HISS gives HgHf2Ti (space group P4/mmm) (remark: without LO-TO splitting) a highest phonon wavenumber at q = 0 (without LO–TO splitting) of 235 1/cm. PET-MAD-S 1.6 (machine-learned potential) gives SnTiF6 (space group Fm-3m) a G_VRH of 13.02 GPa, a modulus of elasticity (Hill average) of 35.85 GPa, a C11 of 113.2 GPa, a C12 of 15.89 GPa, a C44 of 3.00 GPa and a Poisson's ratio (Voigt–Reuss–Hill average) of 0.376. HSE06 gives ordered GaP0.25As0.25Sb0.5 (space group Pmm2) a min. optical phonon freq. at Γ (imag. as negative) of 53.76 1/cm. GGA-PBEsol predicts that AuSnSb (space group P3m1) has a min. optical phonon freq. at Γ (imag. as negative) of 93.57 1/cm. MS-PBEl gives ordered PdAl0.25Ga0.75 (space group Im-3m) a density of states within about 0.4 eV of the Fermi energy of 0.340 states/eV per atom. mBEEF gives CaGa3Ge (space group Cm) a density of states within about 0.2 eV of the Fermi energy of 0.272 states/eV per atom. GGA-PBEsol gives WNi3Ga2 (space group P4/mmm) (remark: without LO-TO splitting) a highest phonon wavenumber at q = 0 (without LO–TO splitting) of 242 1/cm. GGA-PBEsol predicts that KScSe2 (space group R-3m) has a min. optical phonon freq. at Γ (imag. as negative) of 107.1 1/cm, a direction-averaged lattice contribution to the thermal conductivity at room temperature of 4.919 W/mK, a lattice thermal conductivity perpendicular to the c axis at room temperature of 5.661 W/mK, a κL,c(300 K) of 3.433 W/mK and a lattice thermal conductivity (κxx + κyy + κzz)/3 at room temperature with one isotope per element of 5.047 W/mK. r²SCAN predicts that CaIrGaAl (space group R3m) has a computed bandgap energy of 0.00 eV. MS1 predicts that In2Ga2AlAs5 (space group I-4m2) has an average volume per atom of 25.3 Å³/atom. evGW0@r2SCAN predicts that Au2ZnSiSe4 (space group I-4) has a computed smallest direct gap of 0.719 eV. GGA-PBEsol gives antiperovskite Sr3PbO (+2% biaxial strain in (110), no Poisson relaxation) an E(ε) − E(0) of 7.393 meV atom⁻¹ and a mean in-plane stress σ∥ (positive = tensile) of 2.130 GPa. PET-OMat-S (machine-learned potential) gives Hg2Cd3S4Se (space group R3m) (+1% biaxial strain in the (0001) plane) an average volume per atom of 27.5 Å³/atom. AM05 predicts that BaPb2Te3 (space group P-3m1) has a min. optical phonon freq. at Γ (imag. as negative) of 43.10 1/cm. MS0 predicts that ordered In0.25Ga0.75P0.75As0.25 (space group R3m) ((0001) in-plane biaxial strain of -1.5%) (remark: doubtful: the differences between the cells may be largely numerical noise or rounding) has an E(ε) − E(0) of 4.077 meV atom⁻¹. HSE06 predicts that ScIrGa (space group P-6m2) has a θD^el of 303.1 K. HSE06 predicts that MnFe2Ni (space group R-3m) has a computed bandgap energy of 0.00 eV. PBEsol+D3(BJ) gives Al6P3SbAs2 (space group Cm) a computed bandgap energy of 1.05 eV. HSE06 predicts that Cr3N (space group P6_322) has a density of states within about 0.2 eV of the Fermi energy of 0.637 states/eV per atom. r²SCAN gives TaWTi2C4 (space group P3m1) (constrained to the TaWMo2C4 lattice) a density of states within about 0.2 eV of the Fermi energy of 0.510 states/eV per atom. MACE-MPA-0 (machine-learned potential) gives BaSnN (space group P42/mmc) a min. optical phonon freq. at Γ (imag. as negative) of -79.53 1/cm. LDA gives CoPtSi4 (space group P4/mmm) (under 9 GPa) a density of states within about 0.2 eV of the Fermi energy of 0.200 states/eV per atom. PET-OMat-S+D3(BJ) (machine-learned potential) gives LiYPtSi (space group F-43m) a polycrystalline longitudinal sound velocity of 4.630 km s⁻¹, a shear sound speed (polycrystalline) of 2.272 km s⁻¹ and a θD^el of 300.7 K. EAM (force field) predicts that NiPt2Fe (space group P4/mmm) has a max. Γ phonon freq. (computed cell) of 240.0 1/cm. MACE-MPA-0 (machine-learned potential) predicts that Sc2HfLi (space group P4/mmm) has a G_VRH of 27.93 GPa, a modulus of elasticity (Hill average) of 67.85 GPa, a C11 of 120.9 GPa, a C12 of 1.95 GPa, a C13 of 26.84 GPa and a C33 of 38.79 GPa. r²SCAN predicts that BaSrCaRuO6 (space group I-4) has an average volume per atom of 14.1 Å³/atom. PET-MAD-S 1.6 (machine-learned potential) predicts that In2GeS (space group R-3m) (constrained to the In2SiS lattice) has a min. optical phonon freq. at Γ (imag. as negative) of 84.17 1/cm. PET-OMat-S (machine-learned potential) predicts that TaTi3C2 (space group Pm) has an enthalpy of formation of -0.64 eV atom⁻¹. r²SCAN gives Al3PAs2 (space group P3m1) (under 3 GPa) a computed bandgap energy of 1.66 eV. GGA-PBEsol gives TiO2 (space group Pna21) (+1% uniaxial strain along [010]) a computed smallest direct gap of 3.315 eV. Measurements on unstrained TiO2 (anatase, I41/amd) find a smallest direct gap of 3.98 eV (experiment quoted from earlier work). HISS predicts that HgPb3STe3 (space group R3m) has a computed smallest direct gap of 1.493 eV and a directionally averaged hole effective mass (harmonic mean) of 0.267 m_e. HSE06 gives Y3PdAg2 (space group C2/m) a computed bandgap energy of 0.00 eV.